{"formula": "orthorhombic CuGeO3", "sg": "Pmma", "case": "+1% biaxial strain in the (001) plane", "xc": "HSE06+D3(BJ)", "remark": "not the ground state", "theoretical band gap [eV]": 3.4, "measured": "unstrained CuGeO3 (orthorhombic chain germanate, Pmma): band gap = 3.5 eV (optical absorption)"}
{"formula": "Zn5Ti", "sg": "No. 65", "xc": "PBEsol", "incompressibility [GPa]": 107}
{"formula": "PbPdPt2O6", "sg": "Cmmm", "xc": "GAM", "enthalpy of formation [eV per atom]": -0.4}
{"formula": "Ta4CO", "sg": "C2/m", "case": "on the lattice of Ta4CN", "xc": "r2SCAN", "mean nearest-neighbor separation [Å]": 2.169, "avg. NN distance at the O site (6 neighbors) [Å]": 2.226}
{"formula": "β-AgMgSb", "case": "+0.75% biaxial strain in the (100) plane", "xc": "PBEsol", "cell volume per atom [Å^3/atom]": 22, "measured": "unstrained AgMgSb (I-4c2): volume = 22.27 Å³/atom (diffraction)"}
{"formula": "Al2Cu2NiRhZr2", "sg": "No. 115", "xc": "r2SCAN+rVV10", "enthalpy of formation [eV per atom]": -0.6}
{"formula": "Ag3LiY2Ba2", "sg": "No. 107", "case": "-1.5% uniaxial strain along [001], other dimensions held", "xc": "SOGGA11", "DOS near EF (about ±0.2 eV) [states/eV per atom]": 0.975, "E_strained − E_unstrained [meV per atom]": 1.562, "uniaxial stress (tension positive) [GPa]": -0.711}
{"formula": "Tl3Ag3Te4Se2", "sg": "No. 12", "xc": "PBEsol", "polycrystalline P-wave velocity [km/s]": 3.038, "transverse elastic wave velocity in the polycrystal [km/s]": 1.493, "elastic Debye temperature θD [K]": 169.3}